DFT results

Within DFT (PBE), orthorhombic Ge1 Si3 Sn2 (100) (space group Imm2) (8.2 Å film, hydrogen-capped) is found to have a VBM depth below vacuum of 4.4 eV.
In experiments on SiO2 (amorphous), the ionisation energy is 9.4 eV. Within DFT (PBEsol), a (001) slab of moganite (silica) (10.3 Å film) is found to have a VBM depth below vacuum of 6.7 eV.
The (110) surface of Si2N2O (space group Cmc21) (9.4 Å film) was studied in DFT (PBEsol), where its VBM depth below vacuum equals 6.7 eV.
The (001) surface of MgHf2O5 (space group Cmcm) (10.5 Å film) was studied in PW91, where its VBM depth below vacuum equals 5.5 eV.
The (11-20) surface of Sr2CaF6 (space group P-3m1) (3.9 Å film) was studied in DFT-LDA, where its VBM depth below vacuum equals 7.4 eV.
When TiO2 (anatase, I41/amd) is measured, the ionisation energy is 7.3 eV (valence band maximum relative to vacuum). The (010) surface of brookite TiO2 (space group Pbca) (4.6 Å film) was studied in DFT (PBEsol), where its VBM depth below vacuum equals 8.1 eV.
An isolated sheet of SnPtSe₄ (tin platinum selenide) was studied in rev-vdW-DF2, where its VBM depth below vacuum equals 5.7 eV.
A (112̄0) slab of trigonal CdHgZn₂S₄ (cadmium mercury zinc sulfide) (space group P3m1) (8.0 Å film) was studied in DFT (PBE), where its VBM depth below vacuum equals 6.0 eV.
Within WC, a (001) slab of monoclinic HfZrO₄ (HZO) (space group P2₁) (15.6 Å film) is found to have a VBM depth below vacuum of 4.3 eV.
The (010) surface of In2GaAs2Sb (space group Imm2) (19.6 Å film) was studied in DFT (PBEsol), where its VBM depth below vacuum equals 4.6 eV.
Experiment gives the (111) surface of Cu2O (Pn-3m) an ionisation energy of 5.78 eV ((111) face, 90 K, 6 eV laser photoemission). Within DFT (PBEsol), a (111) slab of cuprite (cuprous oxide) (9.8 Å film) is found to have a VBM depth below vacuum of 4.9 eV.
Within DFT (PBE), monoclinic Pb5 S4 Te1 (010) (space group C2/m) (4.3 Å film) is found to have a VBM depth below vacuum of 4.8 eV.
Within DFT (PBEsol), a (001) slab of cubic C (carbon) (space group Ia3̄) (4.5 Å film, hydrogen-capped) is found to have a VBM depth below vacuum of 3.9 eV.
Within DFT-LDA, trigonal Al3 As1 P1 Sb1 (112̄0) (space group P3m1) (4.1 Å film) is found to have a VBM depth below vacuum of 5.7 eV.
Within rSCAN, an isolated sheet of As2 S1 Se2 (remark: doubtful) is found to have a VBM depth below vacuum of 5.4 eV.
A (112̄0) slab of trigonal InY₂AlN₄ (indium yttrium aluminum nitride) (space group P3m1) (5.4 Å film) was studied in HSE06@PBE, where its VBM depth below vacuum equals 4.6 eV.
Within r2SCAN meta-GGA, the (001) surface of rock-salt CaSe (space group Fm-3m) (8.8 Å film) is found to have a VBM depth below vacuum of 5.0 eV.
An isolated sheet of monoclinic Mo2 S3 Se1 (space group Cm) (2 layers) was studied in DFT-LDA (remark: doubtful), where its VBM depth below vacuum equals 6.0 eV.
Within PBE+D3(BJ), monoclinic As3 Ga5 Sb2 (010) (space group Cm) (8.4 Å film) is found to have a VBM depth below vacuum of 4.7 eV.
Within r2SCAN+D4, CuPt-ordered InGaSb₂ (112̄0) (4.5 Å film) is found to have a VBM depth below vacuum of 5.0 eV.
monoclinic Ge2 O6 Ti1 (001) (space group C2) (17.3 Å film) was studied in DFT-LDA, where its VBM depth below vacuum equals 8.6 eV.
Within rev-vdW-DF2, an isolated sheet of monoclinic Pt1 S2 Se2 Zr1 (space group Pm) (1 layer) (remark: doubtful) is found to have a VBM depth below vacuum of 6.0 eV.
An isolated sheet of monoclinic In2 S1 Se1 (space group Cm) (2 layers) was studied in PBE0@PBE (remark: doubtful), where its VBM depth below vacuum equals 6.5 eV.
Within HSE06@PBE, a sheet of WMoO6 (space group Pm) (1 layer) (remark: doubtful) is found to have a VBM depth below vacuum of 9.9 eV.
In experiments on ZrS2 (P-3m1), the ionisation energy is 6.9 eV (single crystal, (001) face, photoemission threshold). Within AM05, a (001) slab of monoclinic ZrS₂ (zirconium disulfide) (space group P2₁/c) (12.4 Å film) is found to have a VBM depth below vacuum of 5.2 eV.
An isolated sheet of trigonal BiTeI (bismuth telluroiodide) (space group P3m1) (3 layers) was studied in revPBE+D3(BJ) (remark: doubtful), where its VBM depth below vacuum equals 4.5 eV.
hexagonal As1 Br2 Pb2 Rb1 (112̄0) (space group P6̄m2) (6.4 Å film) was studied in DFT (PBEsol), where its VBM depth below vacuum equals 4.4 eV.
A (101̄1) slab of rhombohedral GaAlO₃ (gallium aluminum oxide) (space group R3̄) (8.1 Å film) was studied in DFT-LDA, where its VBM depth below vacuum equals 7.6 eV.
Within TPSS, the (010) surface of Sb4Se3Te3 (space group C2/m) (8.3 Å film) is found to have a VBM depth below vacuum of 5.1 eV.
Within HSE06@PBE, the (001) surface of MgTa2O6 (space group P42/mnm) (9.2 Å film) is found to have a VBM depth below vacuum of 8.8 eV.
Within LAK, an isolated sheet of TiSnS₄ (titanium tin sulfide) is found to have a VBM depth below vacuum of 6.9 eV.
Within SCAN, monoclinic Al1 B3 Ga2 N6 (010) (space group Cm) (12.9 Å film) (remark: doubtful: the cells may differ in a second way, such as a distortion that only some of them made, so their differences needn't come from the stated change) is found to have a VBM depth below vacuum of 5.0 eV.